When NbTaAl2 (Cmmm) is calculated with HSE06 (remark: without LO-TO splitting), the highest-frequency Γ mode without LO–TO splitting is 335 1/cm.
Experiment gives GaAs (F-43m) a highest zone-centre phonon of 267.5 cm⁻¹ (zone-centre TO phonon). When rock-salt GaAs is calculated with GGA-PBEsol (remark: without LO-TO splitting), the highest-frequency Γ mode without LO–TO splitting is 127 1/cm.
We ran PET-OMat-S (machine-learned potential) on ordered Cs0.25Rb0.5K0.25H (P4/mmm) (-1.5% biaxial strain in the (001) plane) (remark: without LO-TO splitting) and found that its highest-frequency Γ mode without LO–TO splitting is 631 1/cm.
When Ba4AsI5 (C2/m) (on the lattice of Pb4AsI5) is calculated with GGA-PBEsol (remark: without LO-TO splitting), the highest-frequency Γ mode without LO–TO splitting is 162 1/cm.
We ran r²SCAN on Au2Pt (C2/m) (remark: without LO-TO splitting) and found that its highest-frequency Γ mode without LO–TO splitting is 159 1/cm.
When AcCsS2 (P6_3/mmc) is calculated with r²SCAN (remark: without LO-TO splitting), the highest-frequency Γ mode without LO–TO splitting is 249 1/cm.
We ran rVV10 on ZrSSe (P21/m) (+0.75% biaxial strain in the (100) plane) (remark: without LO-TO splitting) and found that its highest-frequency Γ mode without LO–TO splitting is 297 1/cm.
We ran GGA-PBEsol on La4Ru4Si3Ge (I4mm) (remark: without LO-TO splitting) and found that its highest-frequency Γ mode without LO–TO splitting is 357 1/cm.
When MgSrCs2I2Br4 (I4/mmm) is calculated with r²SCAN (remark: without LO-TO splitting), the highest-frequency Γ mode without LO–TO splitting is 226 1/cm.
When tau-AlMn (P4/mmm) (-0.5% uniaxial strain along [100]) is calculated with r²SCAN (remark: without LO-TO splitting), the highest-frequency Γ mode without LO–TO splitting is 326 1/cm.
We ran GGA-PBEsol on Mg4ZnO5 (I4/mmm) (at 3 GPa) (remark: without LO-TO splitting) and found that its highest-frequency Γ mode without LO–TO splitting is 641 1/cm.
We ran AM05 on Mg3ZnSe4 (P-43m) (remark: without LO-TO splitting) and found that its highest-frequency Γ mode without LO–TO splitting is 302 1/cm.